{"compound": "TaNb2C3 (tantalum niobium carbide)", "space_group": "C2/m", "system": "Immm order", "method": "PBE", "average volume per atom [Å³ per atom]": 11}
{"compound": "Ag6BiO8Sb", "space_group": "P2", "method": "MACE-MPA-0 (machine-learned potential)", "lowest q = 0 optical phonon frequency ν_opt (minus sign if imaginary) [cm-1]": -31.95}
{"compound": "Zr2TiPdSi4 (zirconium titanium palladium silicide)", "space_group": "Pm", "system": "+1.5% uniaxial strain along [001]", "method": "optB86b-vdW", "electronic density of states near the Fermi level (within about 0.2 eV) [states/eV per atom]": 0.410}
{"compound": "tungsten triselenide (WSe3)", "space_group": "P6/mmm", "method": "PBE+D3(BJ)", "average volume per atom [Å³ per atom]": 32}
{"compound": "intermetallic CoRhNiAl3", "space_group": "P4mm", "method": "PET-OMat-S (machine-learned potential)", "average volume per atom [Å³ per atom]": 12}
{"compound": "InGaAlAs3 (indium gallium aluminum arsenide)", "space_group": "Pmn2_1", "method": "PET-OMAD-S (machine-learned potential)", "total energy with respect to the Cm configuration with 71% unlike-atom pairs [meV/atom]": -1.357}
{"compound": "Sn2GeTe3", "space_group": "P-3m1", "system": "+2% biaxial strain in the (11-20) plane, other dimensions held", "method": "PBEsol", "mean biaxial stress (tension positive) [GPa]": 2.190}
{"compound": "PdAuBi4Sb4 (palladium gold bismuth antimonide)", "space_group": "C222", "method": "MACE-MPA-0 (machine-learned potential)", "B0 [GPa]": 57}
{"compound": "intermetallic Li4AgInPb2", "space_group": "R-3m", "method": "PBEsol", "ρ_calc [g/cm^3]": 7.385, "average nearest-neighbor distance [Å]": 2.834, "lattice constant a [Å]": 4.726, "unit cell dimension c [Å]": 23.18, "average distance from the Pb site to its 14 nearest neighbors [Å]": 3.088}
{"compound": "CaZn3Se4 (calcium zinc selenide)", "space_group": "Amm2", "method": "PBE", "remark": "doubtful", "direction-averaged optical dielectric constant": 6.189, "polarization-averaged long-wavelength refractive index": 2.488}
{"compound": "YbScSi2", "space_group": "Amm2", "system": "-0.75% biaxial strain in the (100) plane", "method": "PBE", "lattice constant a [Å]": 3.760, "b lattice parameter [Å]": 4.182, "unit cell dimension c [Å]": 10.31, "ρ_calc [g/cm^3]": 5.617, "average nearest-neighbor distance [Å]": 2.648, "shortest Si nearest-neighbour distance [Å]": 2.425}
{"compound": "Na2Li3F5", "space_group": "I4/mmm", "system": "+3% biaxial strain in the (001) plane", "method": "HSE06", "calculated band gap [eV]": 8.8}
{"compound": "MgZn3O4", "space_group": "Amm2", "method": "r2SCAN", "average volume per atom [Å³ per atom]": 12}
{"compound": "ScZnInC2 (scandium zinc indium carbide)", "space_group": "P-4m2", "method": "PET-OMAD-S (machine-learned potential)", "remark": "without LO-TO splitting", "highest-frequency Γ mode without LO–TO splitting [cm-1]": 523}
{"compound": "Cd3SeTe2", "space_group": "P3m1", "method": "LDA", "lattice constant a [Å]": 4.452, "unit cell dimension c [Å]": 10.88, "ρ_calc [g/cm^3]": 5.969, "average nearest-neighbor distance [Å]": 2.694, "shortest Te nearest-neighbour distance [Å]": 2.756, "distance from Te to its farthest first-shell neighbor [Å]": 2.782}
{"compound": "Ba3Ti2O7 (barium titanium oxide)", "space_group": "Fmm2", "system": "+2% biaxial strain in the (001) plane, other dimensions held", "method": "PBE", "remark": "doubtful", "directional harmonic mean hole mass ⟨1/mh*⟩⁻¹ [m_0]": 1.450}
{"compound": "HfMoN2 (hafnium molybdenum nitride)", "space_group": "P-6m2", "method": "PBE", "electronic density of states near the Fermi level (within about 0.2 eV) [states/eV per atom]": 0.444, "average vF [10⁵ m/s]": 4.426}
{"compound": "caesium germanium chloride (CsGeCl3)", "space_group": "R3m", "method": "PBEsol", "Hill shear modulus [GPa]": 11.48, "E_VRH [GPa]": 27.07, "stiffness matrix element C11 [GPa]": 29.77, "stiffness matrix element C12 [GPa]": 5.90, "stiffness matrix element C13 [GPa]": 8.06}
{"compound": "intermetallic CoPtCu6", "space_group": "P-6m2", "system": "-0.75% biaxial strain in the (0001) plane", "method": "PBE", "electronic density of states near the Fermi level (within about 0.2 eV) [states/eV per atom]": 0.830, "spin polarization near EF [%]": -59.58, "largest local magnetic moment (spin contribution) [Bohr magnetons]": 1.571, "strain energy per atom [meV/atom]": 1.512, "mean biaxial stress (tension positive) [GPa]": -2.288}
{"compound": "silicon dioxide (SiO2)", "space_group": "Imma", "method": "PBEsol", "average volume per atom [Å³ per atom]": 19, "experiment": "SiO2 (P3221): volume = 12.55 Å³/atom (diffraction)"}
{"compound": "ordered GaP0.2Sb0.8", "space_group": "R3m", "method": "PBE+D3(BJ)", "remark": "doubtful", "electronic density of states near the Fermi level (within about 0.2 eV) [states/eV per atom]": 0.040}
{"compound": "C14 Mn2Nb", "system": "no spin", "method": "PBE", "lattice constant a [Å]": 4.810, "unit cell dimension c [Å]": 7.874, "ρ_calc [g/cm^3]": 8.539, "average nearest-neighbor distance [Å]": 2.508, "experiment": "Mn2Nb (MgZn2 type (C14), P63/mmc): a = 4.891, c = 7.969 Å"}
{"compound": "Ge2Sb2Te5", "space_group": "P1", "method": "r2SCAN", "calculated band gap [eV]": 0.0, "experiment": "Ge2Sb2Te5 (alloy, P-3m1): optical gap = 0.5 eV (optical absorption edge)"}
{"compound": "2H-SiC", "space_group": "P63mc", "method": "PBE+D3", "directional harmonic mean hole mass ⟨1/mh*⟩⁻¹ [m_0]": 0.726, "experiment": "SiC (α, P63mc): hole mass = 1 m_e (weighted average)"}
{"compound": "ordered Mg0.4Cd0.4Hg0.2Te", "space_group": "P3m1", "method": "PET-OMat-S (machine-learned potential)", "remark": "without LO-TO splitting", "highest-frequency Γ mode without LO–TO splitting [cm-1]": 257}
{"compound": "MoVSe4", "space_group": "P-6m2", "method": "PBE", "net magnetization [μB/atom]": 0.2}
{"compound": "In3GaSb2As2", "space_group": "P-4m2", "method": "optB86b-vdW", "remark": "doubtful: it includes the strain energy of another functional's geometry", "enthalpy of formation [eV atom⁻¹]": -0.1}
{"compound": "ordered InTe0.25Se0.5S0.25", "space_group": "P3m1", "method": "PBEsol+D3", "remark": "doubtful: the gap is so narrow that the bands may be inverted", "me* [m_0]": 0.05}
{"compound": "ordered MnSe0.5Te0.5", "space_group": "P2/m", "system": "+3% uniaxial strain along [001]", "method": "PBE", "average volume per atom [Å³ per atom]": 22}
{"compound": "HgZnS2", "space_group": "R-3m", "method": "PBE", "electronic density of states near the Fermi level (within about 0.2 eV) [states/eV per atom]": 0.292, "average vF [10⁵ m/s]": 4.120}
{"compound": "Hf3ZrO8", "space_group": "P1", "system": "-0.75% biaxial strain in the (001) plane", "method": "SCAN", "me* [m_0]": 1.77}
{"compound": "ordered VSi1.5Ge0.5", "space_group": "Amm2", "method": "PBEsol", "calculated band gap [eV]": 0.0}